When a sheet of ordered In₀.₅Ga₀.₅Se is calculated with r2SCAN+D4 (remark: doubtful), the ionization potential is 6.19 eV. When c-BAs(110) (thickness t = 20.4 Å) is calculated with r²SCAN, the ionization potential is 5.25 eV. When Sn₂CGe (space group #160) is calculated with SevenNet-0 (machine-learned potential) (remark: doubtful: it relaxed to a cell whose proportions differ from the given one's by over 8%), the formation energy is 0.63 eV per atom. When wurtzite ZnSe(101̄0) (thickness t = 6.9 Å) is calculated with HSE06@PBE, the electron affinity is 3.43 eV. When ZnSe (F-43m) is measured, the electron affinity is 4.09 eV (300 K). When Mg₂B₂O₅ (space group #2) is calculated with GGA-PBE, the lattice constant a is 3.155 Å, the lattice constant b is 6.213 Å and the lattice constant c is 9.300 Å. In the lab, Mg2B2O5 (P-1) shows a = 6.156, b = 9.223, c = 3.122 Å (on the paper's own axes). We ran MACE-MPA-0 (machine-learned potential) on a neutral rhodium-site vacancy (VRh) (11-fold site) in Rh₃Si₂ (space group #164) (30-atom supercell, Si-rich conditions) and found that its formation energy is 1.01 eV. When a neutral Nb vacancy in NbMoSe2Te2 (space group P-6m2) (24-atom cell, from the pure elements) is calculated with PET-OMAD-S (machine-learned potential) (remark: doubtful: it includes the strain energy of another functional's geometry), the formation energy is 4.63 eV. We ran SCAN on Te substituting for S (next to 1 Cd and 3 Mg) in MgCdS2 (space group P3m1) (1 in 18) (remark: doubtful: it includes the strain energy of another functional's geometry) and found that its substitution energy is 1.35 eV. When ordered Mg₀.₂₅Cd₀.₅Zn₀.₂₅Te₀.₇₅S₀.₂₅ (space group #1) is calculated with PET-OMat-S (machine-learned potential), the bulk modulus is 40 GPa. We ran LDA on the (110) surface of KMnFeAs2 (space group Cmme) (7.3 Å film) and found that its net magnetic moment is 0.72 μB per atom. We ran HSE06@PBE on InGaO₃(101̄1) (space group #148) (thickness t = 8.6 Å) and found that its electron affinity is 5.04 eV. We ran HSE06 on GeSiN₂O(010) (space group #8) (thickness t = 4.5 Å) and found that its theoretical smallest direct gap is 1.947 eV. When a sheet of ordered Hf₀.₂₅Zr₀.₇₅SnS₂Se₂ is calculated with GGA-PBE, the mean distance to the nearest neighbour is 2.589 Å, the height between the outermost atoms is 3.290 Å, the lattice constant a is 13.24 Å, the lattice constant b is 14.92 Å, the mean distance from Hf to its 6 nearest neighbours is 2.640 Å and the mean distance from Zr to its 6 nearest neighbours is 2.656 Å. When W substituting for Mo in Ti2MoSi6 (space group C222) (1 in 4) is calculated with r2SCAN+SOC, the density of states within about 0.4 eV of the Fermi level is 0.286 states/eV per atom. We ran GGA-PBE on a substitutional bismuth impurity at the selenium site (BiSe) (next to 2 Ge and 1 Sn) in ordered Sn₀.₂₅Ge₀.₇₅S₀.₂₅Se₀.₇₅ (space group #6) (site fraction 1/12) (remark: doubtful: it includes the strain energy of another functional's geometry) and found that its substitution energy is 1.74 eV. When Mn₂ZnS₄ (space group #141) is calculated with GGA-PBEsol, the density of states within about 0.4 eV of the Fermi level is 0.566 states/eV per atom, the spin polarisation near the Fermi level is -74.66 % and the largest spin moment on one atom is 1.924 μB. We ran PET-OMAD-S (machine-learned potential) on a substitutional phosphorus impurity at the silicon site (PSi) (site 2 of 5) in Ge₉Si₅ (space group #8) (site fraction 1/15) and found that its substitution energy is 0.43 eV. When a sheet of ZnSnS₂ is calculated with HSE06@PBE (remark: doubtful), the electron affinity is 4.14 eV. We ran GGA-PBE on 3C-GaP(110) (thickness t = 7.8 Å) and found that its electron affinity is 4.08 eV. Measurements on it find an electron affinity of 3.74 eV ((110) face, photoemission ionisation energy less the band gap). We ran GGA-PBE on Al₆AsP₂Sb₃(010) (space group #8) (thickness t = 6.2 Å) (remark: doubtful) and found that its work function is 4.87 eV. We ran GGA-PBEsol on TiMoAl6 (space group P-1) and found that its density of states within about 0.4 eV of the Fermi level is 0.329 states/eV per atom. We ran GGA-PBEsol on Au₄AgSr (space group #65) and found that its theoretical band gap is 0.00 eV. We ran WC+SOC on Ag(0001) (space group #166) (thickness t = 4.9 Å) and found that its theoretical band gap is 0.00 eV. Experimentally, bulk Ag (Fm-3m) has a band gap of 0 eV (a metal, no gap). When B2 YMg is calculated with r²SCAN, the density of states within about 0.4 eV of the Fermi level is 0.962 states/eV per atom.